Computed values

[r2SCAN] YTiSi (P4/nmm), (100) surface, 8.1 Å film (remark: doubtful): vacuum work function = 3.5 eV
[PBE] Ta2NbGe3Si3 (C2), (001) surface, 20.1 Å film: vacuum work function = 4.3 eV
[PBEsol] HfZrNbN3 (Imm2), (010) surface, 4.5 Å film: vacuum work function = 2.8 eV
[PBEsol] TaMoC2(11-20) slab (P-6m2), 4.4 Å film: vacuum work function = 4.3 eV
[PBE] W, (110) film, about 11 Å thick: vacuum work function = 4.8 eV
[PBE] Cu3Al2(001) slab (C2/m), 8.5 Å film: vacuum work function = 4.2 eV
[PBEsol] CoNiSi2 (Pmm2), (110) surface, 6.5 Å film: vacuum work function = 4.9 eV
[PBE] Co(111) slab (Fm-3m), 8.1 Å film: vacuum work function = 5.0 eV [measured: Co (fcc, Fm-3m): work function = 5 eV]
[PBE] PtSn4 (Ccce), (001) surface, 6.4 Å film: vacuum work function = 4.2 eV [measured: PtSn4 (orthorhombic PtSn4, Ccce): work function = 4.7 eV (film, (010) face, photoemission secondary electron cut-off)]
[PBE] AgInSn(010) slab (Amm2), 5.2 Å film: vacuum work function = 4.1 eV
[PBE] WMoTe4 (Pmn2_1), 2D sheet, 2 layers: vacuum work function = 4.3 eV
[PBE+rVV10L] Ag2CuSn(100) slab (Pmn2_1), 9.2 Å film: vacuum work function = 4.5 eV
[PBEsol] CoNiSi4(100) slab (C2/m), 18.5 Å film: vacuum work function = 5.0 eV
[PBEsol] CaF2-type NiSi2(111) slab, 6.2 Å film: vacuum work function = 4.6 eV [measured: NiSi2 (Fm-3m): work function = 5.03 eV]
[PBEsol] HfS2, Va_S[0] defect in a sheet, 36-atom cell: vacuum work function = 5.1 eV
[optB88-vdW] Ru3Ga(0001) slab (P6_3/mmc), 4.3 Å film: vacuum work function = 5.1 eV